DFT results

## rhombohedral chromium trichloride
DFT (LDA) results
theoretical largest Eg near the Fermi energy: 1.550 eV
theoretical E_gap (HOMO-LUMO): 1.550 eV
lab value: optical gap = 1.76 eV (single crystal, low-temperature absorbance)

## Li₂ZrWO₆ (R3), vanadium atom occupying a tungsten lattice site, 1 in 4
DFT-PBEsol results
theoretical largest Eg near the Fermi energy: 2.629 eV
theoretical E_gap (HOMO-LUMO): 0.000 eV

## GaAl₅AsP₅ (Pmm2), neutral antisite aluminum on the phosphorus sublattice (next to 2 Al and 2 Ga), 24-atom cell
PBE+D3(BJ) results
remark: doubtful: the moment doesn't fit the electron count, so bands are partly filled on this k-mesh
theoretical largest Eg near the Fermi energy: 0.221 eV
theoretical E_gap (HOMO-LUMO): 0.000 eV

## K5RbS6 (Amm2), neutral S vacancy (site 1 of 2), 36-atom cell
PBE+D3 results
theoretical largest Eg near the Fermi energy: 1.435 eV
theoretical E_gap (HOMO-LUMO): 1.435 eV

## magnesia (MgO), neutral oxygen self-interstitial, 54-atom cell
hybrid DFT (HSE06) results
theoretical largest Eg near the Fermi energy: 5.809 eV
theoretical E_gap (HOMO-LUMO): 5.809 eV
lab value: undoped MgO (cubic, Fm-3m): band gap = 7.5 eV

## AlBN2 (P3m1), under -1.6% of biaxial strain in the (0001) plane
hybrid DFT (HSE06) results
theoretical largest Eg near the Fermi energy: 5.249 eV
theoretical E_gap (HOMO-LUMO): 5.249 eV

## Si₃Ge₃N₈ (R3), neutral hydrogen interstitial, 28-atom cell
DFT-PBEsol results
theoretical largest Eg near the Fermi energy: 2.982 eV
theoretical E_gap (HOMO-LUMO): 0.000 eV

## SnGeSTe (R3m), phosphorus atom occupying a sulfur lattice site, 14.3% P
DFT (r2SCAN) results
theoretical largest Eg near the Fermi energy: 0.295 eV
theoretical E_gap (HOMO-LUMO): 0.000 eV

## ScAlN2 (Pna21)
DFT (r2SCAN) results
theoretical largest Eg near the Fermi energy: 3.421 eV
theoretical E_gap (HOMO-LUMO): 3.421 eV

## PbSb2O6-type SrSb2O6 (P-31m), neutral Sb vacancy, 27-atom cell
PBE0@PBE results
remark: doubtful
theoretical largest Eg near the Fermi energy: 2.336 eV
lab value: undoped SrSb2O6 (P-31m): band gap = 5.0 eV (powder, optical)

## ScGe₂SbTe₅ (P3m1)
PBE0 results
theoretical largest Eg near the Fermi energy: 1.293 eV
theoretical E_gap (HOMO-LUMO): 1.293 eV

## copper chromium disulfide (CuCrS₂) (R3m), neutral vacant copper site, 28-atom cell
optB88-vdW results
theoretical largest Eg near the Fermi energy: 0.286 eV
theoretical E_gap (HOMO-LUMO): 0.000 eV
lab value: CuCrS2 (R3m): band gap = 0.83 eV (nanostructure, UV-vis-NIR absorption)

## 4H-germanium carbide, neutral vacant carbon site (site 1 of 2), under -2% of biaxial strain in the (0001) plane, 32-atom cell
HSE06+D3(BJ) results
theoretical largest Eg near the Fermi energy: 0.378 eV
theoretical E_gap (HOMO-LUMO): 0.000 eV

## rutile germanium oxide, silicon atom occupying a germanium lattice site, 1 in 8
HSE06@PBE results
theoretical largest Eg near the Fermi energy: 3.785 eV
theoretical E_gap (HOMO-LUMO): 3.785 eV
lab value: undoped GeO2 (rutile, P42/mnm): band gap = 4.6 eV

## GeSi₃O₈ (Cmmm), neutral vacant silicon site (site 2 of 2), 24-atom cell
DFT (r2SCAN) results
remark: doubtful
theoretical largest Eg near the Fermi energy: 4.540 eV

## CdHgZnS₃ (P3m1)
hybrid DFT (HSE06) results
theoretical largest Eg near the Fermi energy: 1.470 eV
theoretical E_gap (HOMO-LUMO): 1.470 eV

## In₄S₅Se (C2), neutral antisite selenium on the sulfur sublattice (site 3 of 3), 40-atom cell
hybrid DFT (HSE06) results
theoretical largest Eg near the Fermi energy: 1.151 eV
theoretical E_gap (HOMO-LUMO): 1.151 eV

## InAl₃O₆ (Cm), neutral vacant oxygen site (next to 3 Al), 30-atom cell
RPBE results
theoretical largest Eg near the Fermi energy: 2.672 eV
theoretical E_gap (HOMO-LUMO): 2.672 eV

## magnesium germanium nitride (MgGeN₂) (P3m1), under +1.6% of biaxial strain in the (0001) plane (on the ordered crystal's own axes)
HSE06+D3(BJ) results
theoretical largest Eg near the Fermi energy: 1.242 eV
theoretical E_gap (HOMO-LUMO): 1.242 eV
lab value: MgGeN2 (Pna21): band gap = 4.28 eV (film, optical transmittance)

## CuGaW₂O₈ (P2)
BLYP results
theoretical largest Eg near the Fermi energy: 0.612 eV
theoretical E_gap (HOMO-LUMO): 0.612 eV

## SnSiO4 (I-4)
DFT-PBEsol results
theoretical largest Eg near the Fermi energy: 3.285 eV
theoretical E_gap (HOMO-LUMO): 3.285 eV

## 4H-carborundum, gallium atom occupying a silicon lattice site (site 2 of 2), 1 in 16
DFT-PBE results
theoretical largest Eg near the Fermi energy: 1.937 eV
theoretical E_gap (HOMO-LUMO): 0.000 eV
lab value: undoped SiC (4H, P63mc): band gap = 3.3 eV (approximate)

## ScGa₂Al₃N₆ (C2/m), neutral antisite scandium on the gallium sublattice, 36-atom cell
PBEsol0 results
theoretical largest Eg near the Fermi energy: 4.397 eV
theoretical E_gap (HOMO-LUMO): 4.397 eV

## HfSe2, neutral Hf vacancy in a sheet, under +1% of biaxial strain in its plane, 36-atom cell
hybrid DFT (HSE06) results
remark: doubtful: a hybrid seldom loses a moment, so this one has probably kept a false state from its start
theoretical largest Eg near the Fermi energy: 1.272 eV
theoretical E_gap (HOMO-LUMO): 0.000 eV
M_tot per cell: 0.000 μ_B
maximum local spin moment: 0.000 μ_B